Simulation summary

r2SCAN+rVV10 gives C4H4CoN2O10V4 (space group P2_1/m) an effective DOS N_v (T = 300 K) of 3.4e+20 cm^-3, a splitting between the top valence band and the next same-spin band of 0.00 eV and an energy spacing ΔE between the α- and β-spin valence-band tops of 0.81 eV.
r2SCAN+rVV10 gives Fr2LiAsS4 (space group Cmc2_1) a nearest-neighbour bond length d(As–S) of 2.17 angstrom, a nearest-neighbour bond length d(Li–S) of 2.39 angstrom and a nearest-neighbour bond length d(Fr–S) of 3.54 angstrom.
r2SCAN+U gives Co2(TeO3)F2 (space group Pnma) an asymptotic Curie temperature of -39 K.
r²SCAN predicts that Pd9Au2Bi (space group P4/mmm) has a worst-axis ρ_0λ of 19.0 ×10⁻¹⁶ Ω m².
r²SCAN predicts that Ti2Fe2Ir2ZnAl (space group P-4m2) (remark: metallic, and in good metals electrons carry most of the heat) has a B/G ratio of 2.10, a v_l of 5.43 km s⁻¹, a transverse wave speed c_T of 2.93 km s⁻¹, an average speed of sound of 3.27 km s⁻¹, a Debye temperature T_D of 410 K and a minimum lattice thermal conductivity of 1.1 W m-1 K-1.
r²SCAN predicts that CaNiRhGa2 (space group I-4m2) has an E_form of -0.6 eV per atom.
r²SCAN gives YHS (space group P-6m2) an E_form of -1.8 eV per atom.
r2SCAN+rVV10 predicts that RbLa2AgS4 (space group Cmcm) has a distance to the convex hull of 3 meV per atom, an atomisation energy per atom of 5.02 eV per atom and a density of 4.57 g/cm³.
r2SCAN+rVV10 shifted to the HSE06 gap predicts that orpiment (arsenic(III) sulfide) has a refractive index for 589 nm light polarised parallel to the b-axis of 2.70, a real part of the refractive index for E ∥ a at 589 nm of 2.86 and a refractive index at 589 nm normal to the ab plane of 3.12. In the lab, it shows a refractive index of 3.02 (at 671 nm, greatest principal value, principal index alpha in lithium light).
r2SCAN+rVV10 shifted to the HSE06 gap predicts that C4H16B5NO11 (space group P1) has a static refractive index n(0) of 1.49, an ε_∞ of 2.23, a refractive index at a wavelength of 589 nm of 1.50, a birefringence in the long-wavelength limit of 0.044, a birefringence (λ = 589 nm) of 0.045 and an Abbe number V_d of 83.
r2SCAN+rVV10 predicts that CaCeAg2Cl8 (space group P2/m) has an Ag 4d PDOS per atom integrated over occupied states of 9.9, a VBM-referenced center of mass of the occupied Ag 4d partial DOS of -1.91 eV, a Ce 5d PDOS per atom integrated over occupied states of 1.9, a Ce 4f PDOS per atom integrated over occupied states of 1.0, a VBM-referenced center of mass of the occupied Ce 4f partial DOS of -1.81 eV and a Cl 3p PDOS per atom integrated over occupied states of 5.5.
r²SCAN predicts that Sr2CaPt7Si2 (space group R-3m) has an interband part of Im ε(ω) at a photon energy of 0.5 eV of 56, an interband part of Im ε(ω) at a photon energy of 0.75 eV of 46, an interband part of Im ε(ω) at a photon energy of 1 eV of 36, an interband part of Im ε(ω) at a photon energy of 1.25 eV of 36, an interband part of Im ε(ω) at a photon energy of 1.5 eV of 25 and an interband part of Im ε(ω) at a photon energy of 2 eV of 11.